How well do first-principles methods describe NaBa3RuO6 (R-3c)?

### Volume
| source | value | notes |
|---|---|---|
| DFT (r2SCAN) | 16.03 Å³/atom | calculated |
| lab | 15.91 Å³/atom | diffraction |